Simulation summary

When In<sub>2</sub>AgP (No. 63) is calculated with HSE, the computed E<sub>g</sub> is 0.00 eV.

When Ruddlesden–Popper Ba<sub>3</sub>Hf<sub>2</sub>S<sub>7</sub> (No. 139) (under +1.2% shear between [110] and [001]) is calculated with GGA-PBEsol, the computed E<sub>g</sub> is 0.56 eV.

We ran HSE06+D3 on PtS<sub>2</sub> (No. 166) (4 GPa) and found that its (V − V<sub>0</sub>)/V<sub>0</sub> is -8.613 %.

When FeNiSi (No. 194) is calculated with GGA-PBEsol, the magnetization M is 0.51 μB per atom.

We ran mBJ on Be8CoIrAl2 (P-4m2) (at 6 GPa) and found that its hole conductivity effective mass (directional harmonic mean) is 0.300 m₀ and its median photon energy hν for optical transitions is 2.883 eV.

We ran r²SCAN on In<sub>5</sub>GaSb<sub>5</sub>As (No. 156) ((0001) plane strained biaxially by +1.5%, remaining dimensions unchanged) and found that its mean nearest-neighbor separation is 2.769 Å, its minimum first-shell coordination distance d<sub>min</sub> of As is 2.661 Å and its maximum distance from As to its first-shell neighbors is 2.768 Å.

When tungstenite (WS<sub>2</sub>) (No. 194) (under +3.6% shear between [11-20] and [1-100]) is calculated with rev-vdW-DF2, the hole conductivity effective mass (directional harmonic mean) is 0.709 m₀. Measurements on WS2 (single layer, P63/mmc) find a hole mass of 0.4 m_e (monolayer, film, 110 K, ARPES).

We ran HSE on Ga3B4As4Sb3 (R3m) and found that its computed E<sub>g</sub> is 0.00 eV.

We ran GGA-PBEsol on Ru<sub>3</sub>Mo<sub>3</sub>Ni<sub>2</sub> (No. 99) (at the lattice parameters of W<sub>3</sub>Mo<sub>3</sub>Ni<sub>2</sub>) and found that its elastic stiffness c33 is 314.3 GPa, its elastic stiffness c44 is 126.6 GPa, its ν (Hill average) is 0.274, its longitudinal wave speed c<sub>L</sub> in a polycrystal is 5.780 km s⁻¹, its speed of sound (shear waves, polycrystal) is 3.224 km s⁻¹ and its Debye temperature derived from elastic moduli is 441.3 K.

We ran GGA-PBEsol on Ga<sub>3</sub>BN<sub>2</sub>P<sub>2</sub> (No. 156) (9 GPa) and found that its computed E<sub>g</sub> is 0.00 eV.

When AuAlO<sub>2</sub> (No. 122) is calculated with r²SCAN, the computed E<sub>g</sub> is 0.00 eV.

We ran GGA-PBEsol on Rb<sub>2</sub>YBiS<sub>4</sub> (No. 10) (remark: doubtful) and found that its hole conductivity effective mass (directional harmonic mean) is 0.533 m₀.

We ran r²SCAN on La<sub>2</sub>YNi<sub>9</sub> (No. 166) and found that its DOS within ~0.4 eV of E<sub>F</sub> is 0.928 states/eV per atom.

We ran MS-B86bl on C15 ZrFe2 (Fd-3m) (on the lattice of NpFe2) and found that its DOS within ~0.2 eV of E<sub>F</sub> is 0.631 states/eV per atom, its spin polarization near E<sub>F</sub> is -11.94 % and its maximum local spin moment is 1.969 Bohr magnetons. Experiment gives unstrained ZrFe2 (MgCu2 type, Fd-3m) an ordered moment of 1.56 μB (for Fe).

When Ni<sub>3</sub>Pd<sub>2</sub>Cu (No. 164) (3 GPa) is calculated with WC, the magnetization M is 0.37 μB per atom.

When Hg4Mg2SeTe5 (Cm) is calculated with GGA-PBEsol, the E<sub>f</sub> is -0.39 eV per atom.

We ran MS-B86bl on YOBr (No. 166) and found that its computed E<sub>g</sub> is 4.10 eV.

We ran HSE on ordered Cd<sub>2</sub>Ge<sub>0.5</sub>Si<sub>0.5</sub>O<sub>4</sub> (No. 10) and found that its minimum first-shell coordination distance d<sub>min</sub> of Si is 1.741 Å and its maximum distance from Si to its first-shell neighbors is 1.911 Å.

When GaAl2Sb3 (P63mc) is calculated with PET-OMat-S (machine-learned potential), the E<sub>f</sub> is -0.14 eV per atom.

We ran r²SCAN on CsSnI2Br (Pmmm) and found that its computed E<sub>g</sub> (direct) is 1.900 eV. When CsSnI2Br (alloy, Pm-3m) is measured, the band gap is 1.41 eV (film, 295 K, diffuse reflectance).

We ran rev-vdW-DF2 on CuSnZn2O4 (Imm2) (at 8 GPa) and found that its maximum distance from O to its first-shell neighbors is 2.178 Å and its (V − V<sub>0</sub>)/V<sub>0</sub> is -21.86 %.

We ran HSE06+D3(BJ) on ZrTaVMoS<sub>8</sub> (No. 25) and found that its magnetization M is 0.10 μB per atom.

We ran GGA-PBEsol on Ba<sub>2</sub>InP<sub>2</sub> (No. 36) ((001) plane strained biaxially by +1.5%) (remark: doubtful) and found that its DOS within ~0.2 eV of E<sub>F</sub> is 0.337 states/eV per atom.

When ordered CuTe<sub>0.25</sub>Se<sub>0.25</sub>S<sub>1.5</sub> (No. 1) is calculated with WC, the computed E<sub>g</sub> is 0.62 eV.